Simulation summary

crystal & space group & case & experiment & theory & remark & result \\
\hline
Rb2CuAgZn2Se4 & C2/m & - & - & DFT-LDA & doubtful & direction-averaged hole mass mh (harmonic mean) 0.802 m₀ \\
Zn7S4Se3 & R3m, no. 160 & - & - & GGA-PBEsol & - & lowest optical phonon frequency at Γ (imaginary shown as negative) 31.46 cm⁻¹; average high-frequency dielectric constant 6.594; lattice thermal conductivity at 300 K, averaged over x, y and z 13.68 W/(m K); phonon thermal conductivity κph in the plane normal to c at 300 K 14.74 W/(m K); lattice thermal conductivity κL along c at 300 K 11.56 W/(m K); lattice thermal conductivity (κxx + κyy + κzz)/3 at 300 K with one isotope per element 14.26 W/(m K) \\
VRhZn & P4/nmm, no. 129 & -1% isotropic strain within the (001) plane & - & LDA (VWN) & doubtful: the average over energy may be far from the value at the Fermi level itself, and can even change the other way & density of electronic states g(E) within roughly 0.2 eV on either side of the Fermi level 0.678 states/eV per atom \\
Ti2Nb2N3 & I4/mmm, no. 139 & at the lattice parameters of Ti2Mo2N3 & - & r²SCAN & - & electron-phonon resistivity at 300 K 27.8 μΩ·cm \\
Ca2In4SiGe3 & Cm, no. 8 & - & - & PET-MAD-S 1.6 (machine-learned potential) & - & volume per atom 25.1 A^3/atom \\
Rb2ClBr & P4/mmm & on the lattice of Cs2ClBr & - & GGA-PBEsol & without LO-TO splitting & highest optical phonon frequency at Γ 80 cm⁻¹ \\
WNb & P42/mmc, no. 131 & at the lattice parameters of WMo & - & r²SCAN & - & electron-phonon resistivity at 300 K 44.1 μΩ·cm \\
Hf3Pb & Pm-3m, no. 221 & - & - & r2SCAN+SOC & - & density of electronic states g(E) within roughly 0.2 eV on either side of the Fermi level 0.854 states/eV per atom \\
HfRh4Zn2Al & P4/mmm, no. 123 & - & - & TM & - & heat of formation -0.84 eV per atom \\
Pb2HgSnSe4 & R-3m, no. 166 & - & - & r2SCAN+rVV10 & - & volume per atom 26.9 A^3/atom \\
AgAsO3 & C2/m, no. 12 & - & - & GGA-PBEsol & - & theoretical electronic band gap 0.22 eV \\
cubic perovskite CsMgCl3 & Pm-3m & at 1 GPa & CsMgCl3 (P63/mmc) at ambient pressure: band gap = 8.5 eV & BLYP & - & theoretical electronic band gap 3.88 eV \\
InSbO3 & Pna21, no. 33 & - & - & GGA-PBEsol & - & direction-averaged hole mass mh (harmonic mean) 1.448 m₀; Voigt–Reuss–Hill shear modulus 19.39 GPa; aggregate Young's modulus Y (VRH) 47.78 GPa; frequency of the highest optical mode at Γ in the computed cell 673.8 cm⁻¹; Poisson's ratio (Hill) 0.232; aggregate compressional wave velocity VP 3.259 km/s \\
HfTiSi2O8 & C222, no. 21 & - & - & GGA-PBEsol & - & lowest optical phonon frequency at Γ (imaginary shown as negative) 121.1 cm⁻¹ \\
AgNi2Si & I4/mcm, no. 140 & - & - & r²SCAN & - & volume per atom 12.7 A^3/atom \\
Hf2Ti2CN3 & Cmmm, no. 65 & - & - & GAM & - & heat of formation -0.85 eV per atom \\
Ti3Se & Cmcm & - & - & LDA (VWN) & - & theoretical electronic band gap 0.00 eV \\
SiC & P3m1, no. 156 & - & SiC (cubic, F-43m): smallest direct gap = 6.0 eV (300 K) & GLLB-SC & - & theoretical lowest direct band-gap energy E_dir 4.113 eV \\
Li3PTeSe3 & Cm, no. 8 & - & - & MACE-MPA-0 (machine-learned potential) & - & lowest optical phonon frequency at Γ (imaginary shown as negative) 43.31 cm⁻¹ \\
NbTa2 & Fd-3m & - & - & DFT-LDA & - & heat of formation 0.17 eV per atom \\
AlGaO2 & Imm2 & - & - & r²SCAN & doubtful: the cell and its end members may not have kept one structure & GaO–AlO mixing energy (Immm endmembers as reference) -57.49 meV atom⁻¹ \\
Cd4BeSeTe4 & I-4m2, no. 119 & - & - & SOGGA & without LO-TO splitting & highest optical phonon frequency at Γ 431 cm⁻¹ \\
SiSe2 & Fdd2 & - & SiSe2 (Ibam): volume = 28.28 Å³/atom (diffraction) & r²SCAN & - & volume per atom 30.4 A^3/atom \\
ScZr4 & I4/m & - & - & r2SCAN+rVV10 & - & density of electronic states g(E) within roughly 0.4 eV on either side of the Fermi level 1.360 states/eV per atom \\
ordered SnS0.5Se0.5 & Pmn21, no. 31 & - & - & AFQMC & - & cohesive energy 3.632 eV per atom \\
antifluorite Mg2Si & - & at a pressure of 6 GPa & Mg2Si (Fm-3m) at ambient pressure: volume = 21.22 Å³/atom (diffraction) & SG4 & - & volume per atom 19.2 A^3/atom \\
Ca2AuCuP2 & P-6m2, no. 187 & +1% isotropic strain within the (10-10) plane & - & SevenNet-0 (machine-learned potential) & - & volume per atom 20.1 A^3/atom \\
PtPdAl2 & Fm-3m, no. 225 & - & - & HSE & doubtful: it includes the strain energy of another functional's geometry & heat of formation -1.10 eV per atom \\
chalcopyrite ZnGeP2 & - & ε_biax = +1% in the (110) plane, all other strains zero & unstrained ZnGeP2 (chalcopyrite, I-42d): band gap = 2.2 eV (298 K) & HSEsol+SOC & - & theoretical electronic band gap 1.83 eV \\
Mn2Nb5 & R-3m & - & - & SevenNet-l3i5 (machine-learned potential) & - & lowest optical phonon frequency at Γ (imaginary shown as negative) 88.78 cm⁻¹ \\
RhPt & Pm-3m, no. 221 & - & - & r²SCAN & without LO-TO splitting & highest optical phonon frequency at Γ 166 cm⁻¹ \\
BaSrZnB2O6 & Cm, no. 8 & - & - & GGA-PBEsol & - & volume per atom 11.9 A^3/atom \\